DFT results

When Cu1 Fe1 In1 Ti1 (F-43m) is calculated with PET-OMat-S (machine-learned potential) (remark: not the ground state), the bulk modulus is 116 GPa.
We ran DD-r2SCANH on Ba2 In1 O6 P1 (Fm-3m) (+1.5% biaxial strain in the (001) plane) and found that its calculated band gap is 3.01 eV.
When Ba6 Ca3 Mg1 Sr2 (Imm2) (-0.75% uniaxial strain along [100]) is calculated with r2SCAN, the lowest optical phonon at the zone centre (negative if imaginary) is 22.11 cm⁻¹.
When macedonite (PbTiO3) (+1% biaxial strain in the (110) plane) is calculated with LDA (remark: doubtful: it relaxed to a cell whose proportions differ from the given one's by over 8%), the volume is 12.3 Å³/atom. When unstrained PbTiO3 (P4mm) is measured, the volume is 12.68 Å³/atom (298 K, diffraction).
When Sc2CdIn (Fm-3m) is calculated with HSE06, the density of states within about 0.2 eV of the Fermi level is 0.585 states/eV per atom and the mean Fermi velocity is 3.842 10⁵ m/s.
When Ga4 In2 N4 P1 Sb1 (Cm) is calculated with HSE06, the density of states within about 0.4 eV of the Fermi level is 0.165 states/eV per atom and the highest zone-centre vibration of the computed cell is 685.2 cm⁻¹.
We ran PBEsol on As2 Au1 Cs4 Cu1 (C2/m) (remark: without LO-TO splitting) and found that its top optical phonon is 267 cm-1.
We ran PET-OMat-S (machine-learned potential) on Al3 Nb1 Ni1 Rh1 (I4/mmm) and found that its volume is 14.2 Å³/atom.
When F6 Li1 Ta1 (C2/m) is calculated with DD-PBE0+SOC, the calculated smallest direct gap is 12.06 eV.
When Pt4Sn (I4/m) is calculated with PET-MAD-S 1.6 (machine-learned potential), the energy of formation is -0.25 eV/atom.
When Ag2 Ge1 Mg1 S2 Te2 (Fmm2) is calculated with r2SCAN, the energy of formation is -0.44 eV/atom.
We ran r2SCAN+SOC on C1 Nb1 Sn1 V1 (P-6m2) and found that its volume is 14.6 Å³/atom.
We ran PET-OMAD-S (machine-learned potential) on Ruddlesden-Popper Ba2SnO4 (+0.5% uniaxial strain along [001]) and found that its volume is 16.3 Å³/atom. When unstrained Ba2SnO4 (I4/mmm) is measured, the volume is 16.17 Å³/atom (diffraction).
We ran PBEsol+DMFT on Ta2MoSi6 (C222) and found that its largest lasting moment of a d shell in the paramagnet is 0.083 μB, its largest instantaneous moment of a d shell is 1.708 μB and its mass enhancement of the quasiparticles is 1.025.
When Bi1 Br6 K1 Na2 (R3) (+0.8% biaxial strain in the (0001) plane) is calculated with r2SCAN (remark: without LO-TO splitting), the top optical phonon is 163 cm-1.
We ran PBEsol on C4 Hf1 Nb1 V2 (Pmm2) (remark: without LO-TO splitting) and found that its top optical phonon is 708 cm-1.